Computed values

Crystal, Symmetry, System, measured, Theory, Remark, Result
MnFeNi, P3m1, "(11-20) surface, 3.6 Å film", -, r²SCAN, -, computed band gap 0.00 eV
PtNi3, C2/c, -, -, GGA-PBE, -, density of states within about 0.2 eV of the Fermi energy 1.588 states/eV per atom; spin polarisation in the vicinity of the Fermi level -75.03 %; maximum site-projected spin moment 0.760 μB
hexagonal lanthanum(III) chloride(0001) surface, -, 6.5 Å film, bulk LaCl3 (P63/m): band gap = 7.0 eV, HSE, -, computed E_g^dir 5.540 eV
ScInN2, Pmmn, -, -, r²SCAN, -, formation enthalpy -1.05 eV per atom
YHfCoNi(010) surface, Pmc2₁, 15.4 Å film, -, GGA-PBE, -, avg. NN distance r_NN 2.571 angstrom; slab thickness d between the centres of the outermost atoms 14.43 angstrom; shortest interatomic contact 2.402 angstrom
SnPt₂Se₆, C2/m, -, -, DFT-LDA, doubtful, density of states within about 0.2 eV of the Fermi energy 0.146 states/eV per atom
Janus SnSSe, -, "freestanding sheet, 5 layers", -, HSE06@PBE, doubtful, conduction band minimum below the vacuum level 4.85 eV
zinc blende gallium(III) nitride(110) surface, -, 8.0 Å film, "bulk GaN (zincblende, F-43m): band gap = 3.3 eV (0 K)", BLYP, -, computed E_g^dir 1.307 eV
W₂MoSi₆, C2/m, "neutral Si vacancy (VSi) (next to 3 Mo, 5 Si and 2 W), 27-atom cell, from the pure elements", -, GGA-PBE, -, ΔE_f 2.63 eV
CuSn3O4, P4mm, -, -, DFT-LDA, -, density of states within about 0.4 eV of the Fermi energy 0.197 states/eV per atom
MgCdSe₂(112̄0) surface, P3m1, 10.7 Å film, -, PET-OMAD-S (machine-learned potential), -, surface energy 0.37 J/m^2
cinnabar-type cadmium telluride(101̄0) surface, -, 17.0 Å film, -, GGA-PBEsol, -, surface energy 0.45 J/m^2
ScAlN₂, R3̄m, "Zn replacing Al (ZnAl), 1 in 8", -, MACE-MPA-0+D3(BJ) (machine-learned potential), -, substitutional energy 3.50 eV
wurtzite InP, P63mc, "(10-10) surface, 10.8 Å film", "InP (P63mc): band gap = 1.42 eV (nanostructure, 300 K, photoluminescence)", HSE06@PBE, -, computed E_g^dir 1.630 eV
zinc blende cadmium selenide(110) surface, F4̄3m, 11.0 Å film, -, GGA-PBE, -, surface energy 0.27 J/m^2
B2 SiCo(110) surface, -, 5.9 Å film, SiCo (P213): work function = 4.87 eV (polycrystal), r²SCAN, doubtful, vacuum work function 4.91 eV
Ca₂P, R3̄m, -, -, GGA-PBEsol, -, density of states within about 0.2 eV of the Fermi energy 0.624 states/eV per atom; average Fermi velocity 2.916 10⁵ m/s
Na2Cd3S4, P-43m, "Pt substituting for Na (site 2 of 2), 1 in 8", -, GGA-PBE, doubtful: it includes the strain energy of another functional's geometry, substitutional energy 3.78 eV
chalcopyrite copper gallium disulfide(110) surface, -, 7.5 Å film, -, r²SCAN, -, conduction band minimum below the vacuum level 3.69 eV
scheelite-type hafnium orthosilicate(001) surface, -, 10.5 Å film, -, GGA-PBE, -, ionization potential 7.43 eV
MoReS₄, Pm, "freestanding sheet, 2 layers", -, PBE+D3(BJ), -, density of states within about 0.2 eV of the Fermi energy 0.487 states/eV per atom
PbBi₂Te₄, -, freestanding sheet, -, GGA-PBE, -, CBM effective mass 0.10 m₀
Ba2TiSnO6, Amm2, "neutral Sn vacancy, 40-atom cell, from the pure elements", -, GGA-PBEsol, -, ΔE_f 10.63 eV
corundum V2O3, R-3c, -, ordered moment = 1.2 μB (for V), GGA-PBE, -, density of states within about 0.4 eV of the Fermi energy 0.459 states/eV per atom; spin polarisation in the vicinity of the Fermi level 42.19 %; maximum site-projected spin moment 1.240 μB